Calculated properties

Q: What does CAM-B3LYP give for inverse spinel magnesium indium sulfide (space group Imma) (structure relaxed at the r²SCAN level)?
A: The calculated bandgap is 4.55 eV.

Task: estimate the PBEsol with ACBN0's U's result for NaCl-type potassium bromide (structure from r2SCAN with the rVV10 vdW correction).
Answer: calculated bandgap 6.90 eV
Measurements on KBr (Fm-3m) find a band gap of 7.4 eV (rock salt, mostly low-temperature values).

Task: estimate the DFT-HSE06 result for EuGeLi2S4 (space group I-42m).
Answer: calculated bandgap 2.20 eV
Experimentally, it has a band gap of 2.54 eV.

Task: estimate the RPBE result for Co2Na7O6 (space group C2/c).
Answer: calculated bandgap 0.00 eV

Q: What does HSEsol give for NbSbO4 (space group Pna21)?
A: The calculated bandgap is 3.68 eV.
In the lab, it shows a band gap of 3.12 eV (powder).

Q: What does B3LYP give for tetragonal BaO2 (space group I4/mmm)?
A: The calculated bandgap is 4.27 eV.

Task: estimate the rVV10 result for CsLu7S11 (space group Cmce).
Answer: calculated bandgap 1.85 eV

Q: What does r2SCAN+DMFT at 600 K, paramagnetic give for AgPd(IO3)3 (space group P-1) (on the r2SCAN structure)?
A: The calculated bandgap is 1.50 eV.